Al2PN (space group R3m, rhombohedral); GGA-PBE; incompressibility: 111 GPa
VSn2 (space group P6422), +3.6% uniaxial strain along [0001]; PET-OMat-S (machine-learned potential); volume per atom: 20.1 A^3/atom [experiment: unstrained VSn2 (Fddd): volume = 20.24 Å³/atom (diffraction)]
monoclinic sodium hydroxide; r2SCAN meta-GGA (remark: doubtful); directionally averaged hole effective mass (harmonic mean): 1.496 mₑ
MoW3Se6Te2, nanosheet; PBE0@PBE; calculated minimum direct energy gap: 2.519 eV
hcp yttrium (space group P6_3/mmc, hexagonal), (0001) plane strained biaxially by +2.4%; PET-OMat-S (machine-learned potential) (remark: without LO-TO splitting); maximum zone-center phonon frequency (no LO-TO splitting): 155 cm-1
Co2PdNi (space group R-3m, rhombohedral), (0001) plane strained biaxially by -3%; MACE-MPA-0 (machine-learned potential); volume per atom: 11.8 A^3/atom
indium phosphate (space group Cmmm, orthorhombic); PBEsol0; calculated minimum direct energy gap: 3.682 eV
TiCu3O4 (space group P2/m, monoclinic), pressurized to 1.5 GPa; r2SCAN meta-GGA; net spin moment: 0.12 μB per atom
YFe3 (space group R-3m, rhombohedral), (0001) plane strained biaxially by +1.6%; r2SCAN+rVV10; D(E) averaged from about 0.4 eV below to about 0.4 eV above E_F: 0.737 states/eV per atom; spin polarisation near the Fermi level: -58.41 %; largest local magnetic moment (spin contribution): 2.628 μ_B [experiment: unstrained YFe3 (R-3m): ordered moment = 1.77 μB (polycrystal, for Fe, 2 K, mean over Fe sites)]
Sn2N2S (space group P6_3/mmc, hexagonal); GGA-PBEsol; lowest zone-center optical phonon frequency (negative if imaginary): -36.92 cm-1
wurtzite GaN (space group P63mc); PET-OMat-S (machine-learned potential); elastic stiffness constant C44: 101.4 GPa; isotropic Poisson ratio (VRH): 0.222; H_V (empirical estimate): 17.60 GPa; polycrystalline longitudinal sound velocity: 7.429 km s⁻¹; speed of sound (shear waves, polycrystal): 4.440 km s⁻¹; elastic Debye temperature θ_D: 643.3 K [experiment: C44 = 105 GPa (298 K), Poisson's ratio = 0.23 (wurtzite), Vickers hardness = 15.1 GPa, longitudinal speed of sound = 7.799 km/s (single crystal, average of measured single-crystal elastic constants), transverse speed of sound = 4.444 km/s (single crystal, average of measured single-crystal elastic constants), Debye temperature = 600 K (298 K)]
CdPb3Cu2O6 (space group P4mm), on the lattice of CdSn3Cu2O6; r2SCAN meta-GGA; net spin moment: 0.03 μB per atom